* Nb2RuSi2 in P4/mbm: PET-MAD-S 1.6 (machine-learned potential) mean atomic volume 14.9 Å3/atom
* Nb16CuPt in Cmmm: PET-OMat-S (machine-learned potential) mean atomic volume 17.9 Å3/atom
* Ba2Mn2AlIn5 in I4/mmm: r2SCAN (remark: not the ground state) mean atomic volume 26.9 Å3/atom
* BaYNO in Pca21: HSE06 mean atomic volume 20.9 Å3/atom
* CePtZn in Pnma: PET-OMat-S (machine-learned potential) mean atomic volume 20.4 Å3/atom
* hafnium tritelluride (HfTe3) in P-1: r2SCAN+D3(BJ) mean atomic volume 29.1 Å3/atom
* CsInBr3 in Fm-3m: PBEsol mean atomic volume 36.7 Å3/atom
* Mg2GeSiO6 in Cc: rigid-ion Morse (force field) mean atomic volume 11.6 Å3/atom
* AgNiO2 in C2/c: PBEsol mean atomic volume 11.2 Å3/atom; vs lab value: AgNiO2 (R-3m): volume 11.45 Å³/atom (diffraction)
* TaNb3Zn4 in I4mm: SevenNet-0 (machine-learned potential) (remark: doubtful: it relaxed to a cell whose proportions differ from the given one's by over 8%) mean atomic volume 16.9 Å3/atom
* MnCu2Zn6 in C2/m: MACE-MPA-0 (machine-learned potential) (remark: not the ground state) mean atomic volume 13.8 Å3/atom
* Fe2Te in P-3m1: LDA mean atomic volume 16.2 Å3/atom
* La2Ni in C2/m: r2SCAN (remark: doubtful: it relaxed to a cell whose proportions differ from the given one's by over 8%) mean atomic volume 28.1 Å3/atom
* SrInGaS4 in I222: PET-MAD-S 1.6 (machine-learned potential) mean atomic volume 25.0 Å3/atom
* Hf2Zr3TiFeSe2 in Cm: r2SCAN mean atomic volume 18.6 Å3/atom
* YScN2 in Pmmm: SevenNet-l3i5 (machine-learned potential) mean atomic volume 13.2 Å3/atom